GGA-PBEsol run on ScSbSeTe2, nanosheet (remark: without LO-TO splitting) finished: top optical phonon = 252 cm-1
PBE+D3(BJ) run on portlandite CaH2O2 (remark: without LO-TO splitting) finished: top optical phonon = 3720 cm-1; vs measured: highest zone-centre phonon = 3637 cm⁻¹ (portlandite, powder, FTIR)
GGA-PBE run on In2SrSi2 [I4/mmm] (remark: without LO-TO splitting) finished: top optical phonon = 368 cm-1
PET-MAD-S 1.6 (machine-learned potential) run on Ga2BN3 [R3] (remark: without LO-TO splitting) finished: top optical phonon = 949 cm-1
MACE-MPA-0 (machine-learned potential) run on Ga2Sc3YN6 [P3m1] (remark: without LO-TO splitting) finished: top optical phonon = 618 cm-1
GGA-PBEsol run on Al2GaIn2P5 [R3m], +3.6% [1-100] uniaxial strain, lateral dimensions fixed (remark: without LO-TO splitting) finished: top optical phonon = 438 cm-1
optB88-vdW run on TiZrS4 [P-3m1], [0001]–[1-100] shear strain: +5.4% (remark: without LO-TO splitting) finished: top optical phonon = 360 cm-1
GGA-PBEsol run on TiMg [R-3m], keeping the MgHf lattice (remark: without LO-TO splitting) finished: top optical phonon = 207 cm-1
GGA-PBE run on rutile HfO2 [P42/mnm] (remark: without LO-TO splitting) finished: top optical phonon = 778 cm-1; vs measured: HfO2 (P21/c): highest zone-centre phonon = 773 cm⁻¹ (Raman scattering)
PET-OMat-S (machine-learned potential) run on GaCuSSe [Cc], +0.75% equibiaxial strain in (001) (remark: without LO-TO splitting) finished: top optical phonon = 316 cm-1
GGA-PBEsol run on SnGeO4 [Cmmm], +0.75% shear strain between [100] and [001] (remark: without LO-TO splitting) finished: top optical phonon = 775 cm-1
GGA-PBEsol run on ZnMgO2 [P-3m1], +2.4% [11-20] uniaxial strain, lateral dimensions fixed (remark: without LO-TO splitting) finished: top optical phonon = 623 cm-1